{"compound": "Zn2CaSb2", "space_group": "P-3m1", "method": "DFT (PBEsol)", "lattice constant a [angstrom]": 4.418, "c lattice constant [angstrom]": 7.341, "crystallographic density D_x [g/cm^3]": 5.545, "⟨d_NN⟩ [angstrom]": 2.775, "experiment": "a = 4.441, c = 7.464 Å (diffraction)"}
{"compound": "yttrium oxytelluride", "space_group": "I4/mmm", "method": "DFT (PBEsol)", "static ε_r": 23}
{"compound": "PtBi2", "space_group": "I4/mmm", "method": "rSCAN", "theoretical VBM–CBM gap [eV]": 0.0, "experiment": "PtBi2 (β, Pa-3): band gap = 0 eV (a metal, no gap)"}
{"compound": "PZT 50/50", "space_group": "Pmm2", "system": "ε_[001] = -2%, uniaxial", "method": "PET-OMat-S (machine-learned potential)", "cell volume per atom [Å^3/atom]": 14}